monoclinic Sn7Si5 (space group Pm, monoclinic); SCAN; V/N: 27.9 Å^3/atom
tetragonal Fe5Pt2PdNi2 (space group P4/mmm, tetragonal), -2.4% biaxial strain in the (100) plane; MACE-MPA-0 (machine-learned potential); V/N: 12.8 Å^3/atom
Ti6NbAl5 (space group Cmmm); hybrid DFT (HSE06); V/N: 16.2 Å^3/atom
monoclinic K2MgZrSe3S (space group C2/m, monoclinic), C2/m order with 50% unlike pairs; hybrid DFT (HSE06); V/N: 25.5 Å^3/atom
cubic Cs2NaGaBr6 (space group Fm-3m, cubic); DFT (r2SCAN); V/N: 32.9 Å^3/atom
Mg2Cd2Se3Te (space group C2); DFT (r2SCAN); V/N: 29.1 Å^3/atom
orthorhombic Ga3AlP2As2 (space group Fmm2, orthorhombic), +1.5% biaxial strain in the (100) plane; GFN1-xTB (tight binding); V/N: 23.2 Å^3/atom
tetragonal ordered Hf0.5Ti0.5Pd2 (space group P42/mmc, tetragonal); DFT (r2SCAN); V/N: 16.0 Å^3/atom
tetragonal Hg2Mg2S3Te (space group P4mm, tetragonal); DFT (PBEsol); V/N: 22.0 Å^3/atom
cubic Fe7InN2 (space group Fm-3m, cubic), +0.75% biaxial strain in the (001) plane; hybrid DFT (HSE06) (remark: doubtful); V/N: 11.9 Å^3/atom
Ni2CuSn (space group Fm-3m), -2% biaxial strain in the (111) plane; DFT (PBEsol); V/N: 12.5 Å^3/atom [experimental value: unstrained Ni2CuSn (Fm-3m): volume = 13.05 Å³/atom (diffraction)]
orthorhombic Ru2CoAgAl6 (space group Amm2, orthorhombic); DFT (r2SCAN); V/N: 13.7 Å^3/atom
monoclinic NbWS2Se2 (space group Pm, monoclinic), -0.8% biaxial strain in the (001) plane; rev-vdW-DF2; V/N: 19.7 Å^3/atom
orthorhombic WIr2Co (space group Amm2, orthorhombic); hybrid DFT (HSE06) (remark: doubtful); V/N: 13.8 Å^3/atom
rhombohedral CaP2GeO6 (space group R-3, rhombohedral); AM05 (remark: doubtful: the cell's symmetry or starting geometry may have kept it from a lower structure); V/N: 13.5 Å^3/atom
tetragonal BaRuPF (space group P4/nmm, tetragonal), +1% uniaxial strain along [100]; DFT (PBEsol); V/N: 19.0 Å^3/atom